Crystal, Symmetry, Theory, Result, lab value
Ta, Im-3m, HISS, theoretical bandgap 0.00 eV, "band gap = 0 eV (a metal, no gap)"
Sr4AsPClBr, "P2/m, No. 10", DFT (PBEsol), atomic volume 30.5 A^3/atom, -